Simulation summary

Task: estimate the PET-OMat-S (machine-learned potential) result for anti-CdCl2-type cesium oxide (at 6 GPa).
Answer: mean atomic volume 27.3 Å³/atom
In experiments on Cs2O (R-3m) at ambient pressure, the volume is 33.10 Å³/atom (diffraction).

Q: What does PET-OMat-S (machine-learned potential) give for monoclinic Ge₅Si₇ in Cm, no. 8?
A: The elastic-constant Debye temperature TD is 456.1 K.

Task: estimate the PBEsol result for rhombohedral RuFe₃C₄ in R3, no. 146.
Answer: mean atomic volume 8.7 Å³/atom

Task: estimate the HSE06 result for trigonal Hg₃SSeTe in P3m1, no. 156.
Answer: computed energy gap 0.00 eV

Task: estimate the HSE03 result for Ge7Sn in P3m1.
Answer: computed energy gap 0.00 eV
Experimentally, Ge7Sn (alloy, Fd-3m) has a band gap of 0.46 eV (film, 295 K, photoluminescence peak).

Task: estimate the PBEsol result for cubic MgZnIn₄O₈ in F4̄3m, no. 216 (at 9 GPa).
Answer: computed energy gap 1.69 eV

Task: estimate the PBE+D4 result for cubic Cs₂NaAgF₆ in Fm3̄m, no. 225.
Answer: ΔHf -2.12 eV/atom

Task: estimate the Buckingham (force field) result for rutile titanium dioxide in P4₂/mnm, no. 136 (+0.75% biaxial strain in the (001) plane) (remark: without LO-TO splitting).
Answer: highest phonon wavenumber at q = 0 (without LO–TO splitting) 848 cm-1
Measurements on unstrained TiO2 (rutile, P42/mnm) find a highest zone-centre phonon of 826 cm⁻¹ (single crystal, B2g mode).

Task: estimate the PBEsol result for a freestanding sheet of NiCl₂ (nickel chloride) (+1.2% biaxial strain in its plane).
Answer: largest on-site spin moment 1.450 Bohr magnetons, E(ε) − E(0) 1.623 meV atom⁻¹ and mean in-plane 2D stress (positive = tensile) 0.841 N/m

Q: What does GFN1-xTB (tight binding) give for hexagonal Mo₃TaS₈ in P6̄m2, no. 187 (remark: doubtful: it relaxed to a cell whose proportions differ from the given one's by over 8%)?
A: The mean atomic volume is 17.7 Å³/atom.

Task: estimate the PET-OMat-S (machine-learned potential) result for Ti2TaVGe2Si6 in C2 (-2% uniaxial strain along [010]).
Answer: mean atomic volume 14.2 Å³/atom

Q: What does PBE give for CrB-type vanadium monoboride in Cmcm, no. 63 (+0.75% biaxial strain in the (001) plane)?
A: The largest V–ligand distance in the first coordination shell is 2.354 angstrom and the strain perpendicular to the (001) plane is -0.273 %.

Q: What does SCAN give for a sheet of CrAsS4 (+1.5% biaxial strain in its plane) (remark: not the ground state)?
A: The magnetic moment is 0.50 μB per atom.

Task: estimate the HSEsol result for trigonal VI₂ (vanadium diiodide) in P3̄m1, no. 164.
Answer: largest on-site spin moment 2.686 Bohr magnetons

Q: What does PW91 give for hexagonal Sc₂GaAlO₆ in P6̄m2, no. 187 (-1.2% biaxial strain in the (0001) plane)?
A: The hole conductivity effective mass (directional harmonic mean) is 1.281 mₑ, the E(ε) − E(0) is 3.425 meV atom⁻¹ and the mean in-plane normal stress in the tension-positive convention is -4.011 GPa.

Q: What does HSE06@PBE give for monoclinic GeSi₂O₆ in C2, no. 5 (+0.8% biaxial strain in the (100) plane)?
A: The computed energy gap is 6.67 eV.

Q: What does revPBE give for RhF3 in R-3c?
A: The hole conductivity effective mass (directional harmonic mean) is 2.752 mₑ.

Task: estimate the r2SCAN+D3(BJ) result for GeSi3O8 in P3 (at 6 GPa).
Answer: hole conductivity effective mass (directional harmonic mean) 1.800 mₑ

Q: What does PBE give for monoclinic Li₂ScTaS₄ in P2/m, no. 10 (+3% uniaxial strain along [010])?
A: The largest Li–ligand distance in the first coordination shell is 2.636 angstrom and the average lateral strain is -0.611 %.

Q: What does PBE give for CuPt-ordered GaAlAs2 in R3m (-1.5% uniaxial strain along [0001])?
A: The lattice parameter a is 4.080 angstrom, the c lattice constant is 19.62 angstrom, the mass density is 4.343 g/cm³, the average nearest-neighbor distance is 2.472 angstrom, the shortest As nearest-neighbour distance is 2.463 angstrom and the largest As–ligand distance in the first coordination shell is 2.493 angstrom.

Q: What does r2SCAN+D3(BJ) give for demicheleite-(Br) (bismuth sulfobromide) in Pnma, no. 62 (+1.2% uniaxial strain along [010])?
A: The mean atomic volume is 27.5 Å³/atom.
In experiments on unstrained BiSBr (Pnma), the volume is 26.00 Å³/atom (diffraction).

Q: What does MACE-MPA-0 (machine-learned potential) give for NiAs-type chromium antimonide (remark: without LO-TO splitting)?
A: The highest phonon wavenumber at q = 0 (without LO–TO splitting) is 200 cm-1.

Task: estimate the PET-OMAD-S (machine-learned potential) result for Ru (ruthenium) (+3% biaxial strain in the (10-10) plane, other dimensions held).
Answer: lowest optical phonon frequency at Γ (imaginary shown as negative) 164.0 cm-1

Q: What does PBE give for a freestanding sheet of ordered In₀.₅Ga₀.₅Te (remark: doubtful)?
A: The electron affinity (EA) is 4.15 eV.

Task: estimate the LDA result for 3C-silicon carbide in F4̄3m, no. 216.
Answer: mean atomic volume 10.1 Å³/atom
As measured, it has a volume of 10.35 Å³/atom (diffraction).

Task: estimate the PBEsol result for trigonal ordered In₀.₆₂₅Al₀.₃₇₅N in P3m1, no. 156.
Answer: mean atomic volume 13.6 Å³/atom

Q: What does r²SCAN give for orthorhombic ZrSnSe₄ in Cmmm, no. 65?
A: The lattice parameter a is 9.006 angstrom, the lattice constant b is 9.155 angstrom, the c lattice constant is 3.943 angstrom, the mass density is 5.372 g/cm³, the average nearest-neighbor distance is 2.654 angstrom and the shortest Se nearest-neighbour distance is 2.652 angstrom.

Q: What does LDA give for Ga2AlPAs2 in Imm2?
A: The lowest optical phonon frequency at Γ (imaginary shown as negative) is 77.48 cm-1.

Task: estimate the SevenNet-l3i5 (machine-learned potential) result for tetragonal BaSrTi₂O₆ (BST50) in P4mm, no. 99.
Answer: mean atomic volume 12.9 Å³/atom

Task: estimate the PBE result for rhombohedral MgIrP₂ in R3m, no. 160.
Answer: mean atomic volume 21.0 Å³/atom

Task: estimate the LDA result for monoclinic W₃MoS₄Te₄ in Pm, no. 6 (remark: doubtful: it includes the strain energy of another functional's geometry).
Answer: ΔHf -0.45 eV/atom

Q: What does rigid-ion Morse (force field) give for tetragonal Zr₂GeSiO₈ in P4̄m2, no. 115 (+3% biaxial strain in the (100) plane, other dimensions held)?
A: The E(ε) − E(0) is 30.09 meV atom⁻¹ and the mean in-plane normal stress in the tension-positive convention is 5.943 GPa.